First-principles data

Calculations on orthorhombic NiHo2B10 (space group Pbam, #55) with r2SCAN meta-GGA yield a cell volume per atom of 9.7 Å³ per atom.
With r2SCAN meta-GGA, we obtain for tetragonal Al4AuPt (space group P4/mmm, #123) an enthalpy of formation of -0.74 eV/atom.
Calculations on orthorhombic MoRb3O4 (space group Pnma, #62) with r²SCAN+U yield an enthalpy of formation of -1.95 eV/atom.
With r²SCAN+rVV10, we obtain for the (001) surface of VO2Cl (space group Pnma) a γ_surf of 0.19 J/m2.
Calculations on Mg3Ni4O8 (space group P1) with r²SCAN+U yield a cell volume per atom of 9.5 Å³ per atom.
With HSE06 with spin-orbit coupling where it matters, over all directions, we obtain for orthorhombic antimony telluride iodide (space group Pnma, #62) (carriers: electrons) a conduction-band effective mass of 0.39 m_0.
With HSE06 hybrid DFT, we obtain for TiO2 (space group P-31m) (remark: without LO-TO splitting) a highest Γ-point phonon frequency of 810 cm^-1. As measured, TiO2 (rutile, P42/mnm) has a highest zone-centre phonon of 826 cm⁻¹ (B2g, highest Raman-active mode).
With r2SCAN meta-GGA, we obtain for orthorhombic GeMoO4 (space group Cmmm, #65) a volumetric mass density of 6.30 g/cc, an energy relative to the most stable decomposition products of 52 meV/atom and a cohesive energy per atom of 5.39 eV/atom.
Calculations on the (210) surface of ZrNb8 (space group I4/mmm) with r2SCAN meta-GGA yield a γ_surf of 2.15 J/m2.
With r2SCAN meta-GGA, we obtain for hexagonal Mo2VNaSe6 (space group P63/mcm, #193) (temperature: 300) a lattice thermal conductivity along the c axis at room temperature (BTE, r2SCAN) of 0.47 W/m-K.
Calculations on triclinic Cs3NiO4 (space group P-1, #2) with r²SCAN+U yield a cell volume per atom of 24.0 Å³ per atom.
With r2SCAN meta-GGA, we obtain for Pr3HfSb5 (space group P63/mcm) (no spin) an enthalpy of formation of -1.09 eV/atom.
With HSE06 hybrid DFT, we obtain for rhombohedral Rh3CoO6 (space group R3, #146) (temperature: 300) a lattice thermal conductivity along the c axis at room temperature (BTE, HSE06) of 67.62 W/m-K.
Calculations on cubic Cs2Si2Te2Se3 (space group P213, #198) with r²SCAN+rVV10 yield a cell volume per atom of 38.9 Å³ per atom.
With HSE06 hybrid DFT, we obtain for rhombohedral ordered In0.5Ga0.5P (space group R3m, #160) a calculated Eg of 1.59 eV. In experiments on In0.5Ga0.5P (alloy, F-43m), the band gap is 1.9 eV (295 K).
With r2SCAN meta-GGA, we obtain for rock-salt BaS (space group Fm-3m) a net magnetic moment μ of 0.00 μB/atom.
With HSE06 hybrid DFT, we obtain for tetragonal La2PbS4 (space group I-42d, #122) a calculated Eg of 2.79 eV.
With r2SCAN meta-GGA, we obtain for the orthorhombic GaZnAuLi3As3 (301) surface (space group C2221, #20) a γ_surf of 0.53 J/m2.
With r²SCAN+rVV10, we obtain for monoclinic Sn2CsI5 (space group C2/m, #12) an enthalpy of formation of -0.83 eV/atom.
With HSE06 hybrid DFT, we obtain for NaGa3(SeO4)2F6 (space group R-3m) a net magnetic moment μ of 0.00 μB/atom.
Calculations on trigonal Sc3As2Te (space group P-3m1, #164) (spin-orbit: if heavy) with the Boltzmann equation for a metal (r²SCAN, scaled by Ziman's formula, with PBEsol's spin-orbit correction) yield a ρph(77 K) from Ziman's formula (r2SCAN, with any SOC correction) of 2.24 μΩ cm.
Calculations on tetragonal Ni4TaH4 (space group I4/m, #87) with GGA-PBEsol yield a shear modulus G of 41 GPa and an E-modulus of 115 GPa.
Calculations on tetragonal InNb4Zr2 (space group I4/mmm, #139) with r²SCAN+rVV10 yield a volumetric mass density of 8.05 g/cc, an energy relative to the most stable decomposition products of 45 meV/atom, a cohesive energy per atom of 6.07 eV/atom and a density of states at the Fermi level of 1.13 per eV per atom.
With r2SCAN meta-GGA, we obtain for monoclinic Hf6BC5 (space group C2/m, #12) a shear modulus G of 169 GPa and an E-modulus of 407 GPa.
With r²SCAN+rVV10, we obtain for tetragonal AlGa3Sb2As2 (space group P-4m2, #115) a bulk modulus B0 of 65 GPa.
With AMSET without the carriers' screening of phonons (r²SCAN's bands fitted to HSE06's, with spin-orbit coupling), we obtain for tetragonal CdSb2 (space group I4122, #98) (temperature: 300, bands: hse06, carriers: holes, doping: 19) an AMSET thermopower at room temperature for 10¹⁹ cm⁻³ hole doping of 234 μV/K, a maximum p-type power factor at room temperature from AMSET of 44.8 μW/(cm K²), an AMSET best-axis power factor S²σ at optimal hole doping at room temperature of 53.7 μW/(cm K²), a ratio of the maximum p-type power factor along the best axis to the worst-axis power factor at the same carrier concentration (AMSET, 300 K) of 1.9 and a peak p-type ZT at room temperature with an assumed lattice thermal conductivity of 0.52.
Calculations on orthorhombic perovskite sodium metaantimonate with r2SCAN meta-GGA yield a bulk modulus B0 of 150 GPa.
With r2SCAN meta-GGA, we obtain for cubic calcium dioxide (space group Pa-3, #205) an enthalpy of formation of -2.09 eV/atom. Experiment gives CaO2 (I4/mmm) a formation enthalpy of -661 kJ/mol (298 K).
With r²SCAN+D4, we obtain for tetragonal PaGeTe (space group P4/nmm, #129) a shear modulus G of 41 GPa and an E-modulus of 104 GPa.
Calculations on the pyrochlore tungstic oxide (311) surface with r2SCAN meta-GGA (remark: may be polar) yield a γ_surf of 0.82 J/m2.
With r2SCAN meta-GGA, we obtain for orthorhombic lanthanum orthotantalate (space group Pbca, #61) a cell volume per atom of 13.7 Å³ per atom. Experiment gives it a volume of 13.66 Å³/atom (diffraction).
Calculations on InTi2O5 (space group C2/m) with revTPSS yield a cell volume per atom of 12.6 Å³ per atom.